First-principles data

formula, symmetry, system, theory, remark, result, experimental value
MgMoO4, I4_1/amd, with the lattice vectors of MgCrO4, DFT-HSE06, -, theoretical band gap 5.0 eV, "unstrained MgMoO4 (C2/m): band gap 4.97 eV (single crystal, optical absorption edge)"
GeBi4Te7, P-3m1, "+3% (0001) biaxial strain, out-of-plane dimension fixed", DFT (LDA), -, "energy relative to the unstrained cell 18.62 meV/atom; mean in-plane stress, positive in tension 2.944 GPa", -
VGe3, Pm-3n, +1.6% axial strain in the [111] direction, SCAN, doubtful, "energy relative to the unstrained cell 0.057 meV/atom; uniaxial stress, positive in tension 0.329 GPa", -
2H-CuAlO2, P6_3/mmc, -, AM05, -, theoretical band gap 2.0 eV, -
Pb2TiSnO6, P4/mmm, -, LDA (VWN), -, theoretical band gap 1.8 eV, -
Ti2CN, Cmmm, +3% shear strain between [100] and [010], DFT-PBEsol, -, density of states within about 0.4 eV of the Fermi level 0.308 states/eV per atom, -
Na2HgO2, I4/mmm, "+2.4% (001) biaxial strain, out-of-plane dimension fixed", HSE06@PBE, -, theoretical band gap 3.2 eV, -
CuSbS2, R3m, at 4 GPa, DFT-r2SCAN, -, change in volume -6.709 %, -
Pb2STe, C2/m, -3% uniaxial strain along [001], PET-OMat-S (machine-learned potential), -, "energy relative to the unstrained cell 3.721 meV/atom; uniaxial stress, positive in tension -1.268 GPa", -
Au2HgSiTe4, I-42m, -, MACE-MPA-0+D3(BJ) (machine-learned potential), -, volume 31 Å³/atom, -
TaW3, Ama2, +1.5% axial strain in the [001] direction, DFT-PBE, -, longest distance from W to its first shell of neighbours 3.210 Å; mean transverse strain -0.527 %, -
MnFeAs, P-62m, -, DFT-r2SCAN, -, theoretical band gap 0.0 eV, -
HfZr3O8, P1, -, DFT-r2SCAN, -, energy of formation -3.8 eV/atom, -
BaPbSn2O6, P4/mmm, -, vdW-DF-C09, doubtful: it includes the strain energy of another functional's geometry, energy of formation -2.0 eV/atom, -
SnSi7, P2_1/m, -, DFT (LDA), -, lattice constant a 6.822 Å; lattice constant b 3.861 Å; lattice constant c 13.07 Å; density 3.089 g/cm³; mean distance to the nearest neighbour 2.368 Å; β of the conventional cell 100.0 °, -
molybdomenite (PbSeO3), -, "biaxial ε∥ = -1.6%, (001) plane", rVV10, -, lattice constant a 4.461 Å; lattice constant b 5.521 Å; lattice constant c 6.756 Å; density 6.942 g/cm³; mean distance to the nearest neighbour 1.900 Å; shortest distance from Se to its first shell of neighbours 1.727 Å, "PbSeO3 (P21/m): a = 4.544, b = 5.514, c = 6.634 Å (single crystal, single-crystal X-ray diffraction, on the paper's own axes); unstrained PbSeO3 (molybdomenite, monoclinic, P21/m): density 7.07 g/cm³ (directly measured density)"
AlB5As6, P-6m2, -, SevenNet-l3i5+D3(BJ) (machine-learned potential), -, energy of formation 0.6 eV/atom, -
BaO, P4/nmm, -, rev-vdW-DF2, -, theoretical smallest direct gap 3.627 eV, "BaO (NaCl type, Fm-3m): smallest direct gap 3.98 eV (single crystal, 2 K, direct gap at X point)"
In3GaSb4, Amm2, -, PET-OMat-S (machine-learned potential), -, volume 35 Å³/atom, -
ZrO2, P4_2/nmc, +1% axial strain in the [001] direction, DFT-PBE, -, mean electron mass 0.82 m_e, -
Mg2ZnO3, P-3m1, -, DFT-r2SCAN, -, static permittivity 9, -
In2Ga3Al3N8, Pm, -1% biaxial strain in the (100) plane, DFT (LDA), -, hole mass (harmonic mean over directions) 0.554 m_e, -
Rb5Au3, P3m1, -, DFT-PBE, -, density 3.665 g/cm³; mean distance to the nearest neighbour 3.450 Å; lattice constant a 4.844 Å; lattice constant c 22.70 Å; mean distance from the Au site to its first shell of neighbours 3.169 Å, -
In2VPO8, Amm2, "biaxial ε∥ = +3.6%, (001) plane", DFT-PBEsol, -, mean electron mass 0.54 m_e, -